| Formula | Symmetry | System | Functional | Remark | Result | measured |
|---|---|---|---|---|---|---|
| K2NaIrH6 | Fm-3m | titanium substitutional on iridium, 1 of 4 replaced | HSE06 | doubtful: it includes the strain energy of another functional's geometry | substitutional energy 1.69 eV | - |
| Cs4RuO4 | I4/m | (100) surface plane, film thickness 17.0 Å | HISS | not the ground state | electron affinity χ 0.88 eV | - |
| ZrAuCu | - | (100)-oriented film, ca. 8 Å thick, outermost gold exchanged for silver | HSE06 | - | electron work function 3.78 eV | - |
| BaPtGaSn2 | I4mm | - | HSE06 | - | second-order elastic constant C33 110.7 GPa; second-order elastic constant C44 34.89 GPa; Voigt-Reuss-Hill Poisson ratio ν_VRH 0.286 | - |
| Ba2OsBiO6 | R-3 | - | HSE06 | not the ground state | computed width of the largest electronic gap close to EF 2.191 eV; computed electronic gap between occupied and empty levels 2.191 eV; max. atomic spin moment ms 1.695 μ_B | - |
| Sc3AgIn2 | P4/mmm | neutral missing silver atom, 24-atom host supercell, chemical potentials taken from the elemental phases | HSE06 | doubtful: it includes the strain energy of another functional's geometry | defect formation energy 1.32 eV | - |
| Ta3NbPt4Si4 | Pm | - | GGA-PBEsol | - | ΔHf -0.80 eV/atom | - |
| Cu6ZnO8 | I4/mmm | - | r²SCAN | - | density of states within about 0.4 eV of the Fermi energy 0.452 states/eV per atom | - |
| calcium metagermanate | C2/c | - | SevenNet-0 (machine-learned potential) | - | volume 13.9 Å^3/atom | CaGeO3 (Pnma): volume = 10.32 Å³/atom (diffraction) |
| VAlF5 | Immm | - | r2SCAN+D3(BJ)-ATM | - | magnetic moment 0.43 μB/atom | - |
| Ag7Cu3 | P4/mmm | - | PET-MAD-S 1.6 (machine-learned potential) | - | lowest ω_opt(Γ) (< 0 if imaginary) 38.06 cm^-1 | - |
| CaZnO2 | P3121 | - | rigid-ion Morse (force field) | - | volume 13.9 Å^3/atom | - |
| Ag2HgGeSe2Te2 | Fmm2 | (110) surface plane, film thickness 9.2 Å | GGA-PBEsol | - | electron affinity χ 4.38 eV | - |
| CaLa2Ru | C2/m | - | GGA-PBEsol | - | ΔHf -0.15 eV/atom | - |
| BaAuZn2Si | I4mm | - | r2SCAN+SOC | - | volume 21.3 Å^3/atom | - |
| Ti2RhSi2 | P4/mbm | (100) surface plane, film thickness 12.2 Å | HSE06 | doubtful: it includes the strain energy of another functional's geometry | specific surface energy 2.50 J m⁻² | - |